{"formula": "Sc₃NiGa₃Sn₂", "sg": "P6̄2m", "xc": "r2SCAN", "principal EFG component Vzz at the Sc site [×10²¹ V/m²]": 0.23, "Sc quadrupolar asymmetry parameter ηQ": 0.63, "abs(CQ) for Sc [MHz]": 1.23, "frequency of the uppermost Sc NQR line [MHz]": 0.253, "principal EFG component Vzz at the Ni site [×10²¹ V/m²]": -0.60, "Ni quadrupolar asymmetry parameter ηQ": 0.00}
{"formula": "Ce5YN6", "sg": "C2/m", "xc": "r2SCAN", "principal EFG component Vzz at the Y site [×10²¹ V/m²]": 0.28, "Y quadrupolar asymmetry parameter ηQ": 0.09}
{"formula": "CaIrZnGe", "sg": "R3m", "xc": "r2SCAN", "principal EFG component Vzz at the Ca site [×10²¹ V/m²]": -2.83, "Ca quadrupolar asymmetry parameter ηQ": 0.00, "abs(CQ) for Ca [MHz]": 2.80, "frequency of the uppermost Ca NQR line [MHz]": 0.599, "principal EFG component Vzz at the Zn site [×10²¹ V/m²]": 8.72, "Zn quadrupolar asymmetry parameter ηQ": 0.00}
{"formula": "GdNiSb2", "sg": "P4/nmm", "xc": "r2SCAN", "principal EFG component Vzz at the Gd site [×10²¹ V/m²]": -3.71, "Gd quadrupolar asymmetry parameter ηQ": 0.00, "abs(CQ) for Gd [MHz]": 114, "frequency of the uppermost Gd NQR line [MHz]": 56.9, "principal EFG component Vzz at the Ni site [×10²¹ V/m²]": 1.08, "Ni quadrupolar asymmetry parameter ηQ": 0.00}
{"formula": "Cs2(HTe)(SeH)", "sg": "Pm", "xc": "r²SCAN+rVV10", "principal EFG component Vzz at the Te site [×10²¹ V/m²]": 73.8, "Te quadrupolar asymmetry parameter ηQ": 0.01, "principal EFG component Vzz at the Se site [×10²¹ V/m²]": 45.5, "Se quadrupolar asymmetry parameter ηQ": 0.00}
{"formula": "Co3NiAl4", "sg": "P4/mmm", "xc": "r2SCAN", "principal EFG component Vzz at the Ni site [×10²¹ V/m²]": -0.39, "Ni quadrupolar asymmetry parameter ηQ": 0.26, "abs(CQ) for Ni [MHz]": 1.52, "frequency of the uppermost Ni NQR line [MHz]": 0.770}
{"formula": "K₆HgBr₈", "sg": "R3̄", "xc": "r²SCAN+rVV10", "principal EFG component Vzz at the K site [×10²¹ V/m²]": -0.70, "K quadrupolar asymmetry parameter ηQ": 0.70, "abs(CQ) for K [MHz]": 1.02, "frequency of the uppermost K NQR line [MHz]": 0.552}
{"formula": "Sc₅Ru₄Pd", "sg": "P4/mmm", "xc": "r2SCAN", "principal EFG component Vzz at the Pd site [×10²¹ V/m²]": -5.34, "Pd quadrupolar asymmetry parameter ηQ": 0.00, "abs(CQ) for Pd [MHz]": 85.3, "frequency of the uppermost Pd NQR line [MHz]": 25.6}
{"formula": "Sc₃NiIn₅", "sg": "P6̄2m", "xc": "r2SCAN", "principal EFG component Vzz at the Sc site [×10²¹ V/m²]": -0.82, "Sc quadrupolar asymmetry parameter ηQ": 0.47, "abs(CQ) for Sc [MHz]": 4.35, "frequency of the uppermost Sc NQR line [MHz]": 0.910, "principal EFG component Vzz at the Ni site [×10²¹ V/m²]": 1.59, "Ni quadrupolar asymmetry parameter ηQ": 0.00}
{"formula": "TaW₁₄Mo", "sg": "Cmmm", "xc": "r2SCAN", "principal EFG component Vzz at the Ta site [×10²¹ V/m²]": -1.14, "Ta quadrupolar asymmetry parameter ηQ": 0.58, "abs(CQ) for Ta [MHz]": 87.4, "frequency of the uppermost Ta NQR line [MHz]": 18.1, "principal EFG component Vzz at the Mo site [×10²¹ V/m²]": -2.50, "Mo quadrupolar asymmetry parameter ηQ": 0.23}
{"formula": "PdPuOTe₂", "sg": "P4/nmm", "xc": "r2SCAN", "principal EFG component Vzz at the O site [×10²¹ V/m²]": -0.24, "O quadrupolar asymmetry parameter ηQ": 0.70, "abs(CQ) for O [MHz]": 0.146, "frequency of the uppermost O NQR line [MHz]": 0.041}
{"formula": "Ti4Au3Al2", "sg": "C2/m", "xc": "r2SCAN", "principal EFG component Vzz at the Al site [×10²¹ V/m²]": 1.73, "Al quadrupolar asymmetry parameter ηQ": 0.39, "abs(CQ) for Al [MHz]": 6.13, "frequency of the uppermost Al NQR line [MHz]": 1.79}
{"formula": "Zr(PO4)F", "sg": "C2/c", "xc": "r2SCAN", "principal EFG component Vzz at the Zr site [×10²¹ V/m²]": 14.1, "Zr quadrupolar asymmetry parameter ηQ": 0.21, "abs(CQ) for Zr [MHz]": 60.2, "frequency of the uppermost Zr NQR line [MHz]": 17.9, "principal EFG component Vzz at the P site [×10²¹ V/m²]": -1.00, "P quadrupolar asymmetry parameter ηQ": 0.80}
{"formula": "Sc₂Fe", "sg": "C2/m", "xc": "r2SCAN", "principal EFG component Vzz at the Fe site [×10²¹ V/m²]": 2.44, "Fe quadrupolar asymmetry parameter ηQ": 0.70}
{"formula": "baddeleyite TiO₂", "xc": "r2SCAN", "principal EFG component Vzz at the Ti site [×10²¹ V/m²]": 2.70, "Ti quadrupolar asymmetry parameter ηQ": 0.37, "abs(CQ) for Ti [MHz]": 16.1, "frequency of the uppermost Ti NQR line [MHz]": 3.40, "experiment": "TiO2 (I41/amd): quadrupole coupling = 4.79 MHz (for Ti, for ⁴⁹Ti, at room temperature, by nuclear magnetic resonance, on a powder); TiO2 (P42/mnm): field gradient asymmetry = 0.19 (for Ti, at room temperature, by nuclear magnetic resonance, on a powder)"}
{"formula": "C₁₀H₁₉N₂O₄P", "sg": "P2₁", "xc": "r²SCAN+rVV10", "principal EFG component Vzz at the P site [×10²¹ V/m²]": 10.2, "P quadrupolar asymmetry parameter ηQ": 0.26}